LuScCu2O2Se2 (#99), -3% [110] uniaxial strain by mBJ → median of the energy distribution of optical transitions 6.013 eV
ordered AlP0.8Sb0.2 (#160), -0.75% [0001] uniaxial strain by HSE06 hybrid DFT → unit-cell edge length a 3.966 angstrom, c-axis lattice parameter 48.34 angstrom, volumetric mass density 2.878 g cm⁻³, average nearest-neighbor distance 2.384 angstrom, shortest P–neighbor distance in the first coordination shell 2.354 angstrom, longest P–neighbour distance in the first coordination sphere 2.405 angstrom
MnTe (P63/mmc), -2% biaxial strain in the (0001) plane by GGA-PBEsol → net spin moment 0.00 Bohr magnetons per atom
Hf2TiVO8 (hafnium titanium vanadium oxide) (#25), at a pressure of 1.5 GPa by GGA-PBEsol → density of states N(E) averaged over approximately EF ± 0.4 eV 0.245 states/eV per atom, degree of spin polarisation around EF 82.15 %, maximum local spin moment 0.901 μ_B
Zr6GeBi2 (#189), P-62m-type order, 42% pairs of dissimilar atoms by TM (remark: doubtful: it includes the strain energy of another functional's geometry) → energy per atom referenced to the P-62m-ordered phase with 50% unlike pairs 113.0 meV per atom
Cu2MnGeS4 (#121) by rVV10 → density of states N(E) averaged over approximately EF ± 0.2 eV 0.130 states/eV per atom, degree of spin polarisation around EF 20.69 %, maximum local spin moment 4.090 μ_B; vs lab value: Cu2MnGeS4 (Pmn21): ordered moment = 4.3 μB (for Mn, neutron diffraction)
ordered Sn3.5Ge2.5Pb (#8) by r2SCAN meta-GGA → volume per atom 31.4 Å3/atom
tetragonal dizinc titanate by mBEEF → calculated minimum direct band gap 2.971 eV; vs lab value: Zn2TiO4 (cubic inverse spinel, Fd-3m): optical gap = 3.56 eV (direct Tauc plot, phase assigned within multiphase powder, diffuse reflectance Tauc plot)
Tl2CdGeO4 (#82) by rMGGAC → hole effective mass (harmonic mean over directions) 1.172 m₀
Ti3Co5Al2 intermetallic (#123) by GGA-PBEsol → net spin moment 0.21 Bohr magnetons per atom
C14H12N2S4 (#2) by HISS → calculated minimum direct band gap 1.983 eV
Ti4AgAl5 intermetallic (#123) by PET-OMat-S (machine-learned potential) → volume per atom 16.3 Å3/atom
Sr2MnReO6 (Fm-3m) by r2SCAN meta-GGA (remark: doubtful) → calculated band-gap energy 0.00 eV
trigonal barium silicide by r2SCAN meta-GGA → E_form -0.42 eV/atom; vs lab value: BaSi2 (Pnma): formation enthalpy = -36.6 kcal/mol (298 K)
ordered Ge2ZnO2Br1.5Cl0.5 (#1), at a pressure of 8 GPa by evGW0@r2SCAN → calculated band-gap energy 2.99 eV
MgZnPt3Si (R3m) by r2SCAN meta-GGA → volume per atom 15.7 Å3/atom
TiPt3SiGe (#187) by PBEsol+SOC → net spin moment 0.08 Bohr magnetons per atom
NbFe4Rh intermetallic (#216), parallel spin alignment by DFT-LDA → density of states N(E) averaged over approximately EF ± 0.2 eV 1.239 states/eV per atom, degree of spin polarisation around EF 2.32 %, maximum local spin moment 1.502 μ_B
CsInVCl6 (P312), spins up-down-up-down by HSE06 hybrid DFT → net spin moment 0.00 Bohr magnetons per atom
C4H5ClN2O4 (#14), at a pressure of 4.5 GPa by HSE06+D3 → electron band mass 2.37 m₀
Hf5Al4 intermetallic (#193) by r2SCAN meta-GGA → volume per atom 19.1 Å3/atom
ordered Ba0.5Sr0.5TlI3 (#146), +1.5% [0001] uniaxial strain by HSE06 hybrid DFT → calculated band-gap energy 4.25 eV
Ba2Y2S5 (barium yttrium sulfide) (#46) by GGA-PBEsol → hole effective mass (harmonic mean over directions) 0.520 m₀
ordered Hf0.5Ti0.5Si2 (#22), +2.4% equibiaxial strain in (001), other strain components zero by r2SCAN meta-GGA → average nearest-neighbor distance 2.600 angstrom, shortest Si–neighbor distance in the first coordination shell 2.578 angstrom, longest Si–neighbour distance in the first coordination sphere 3.338 angstrom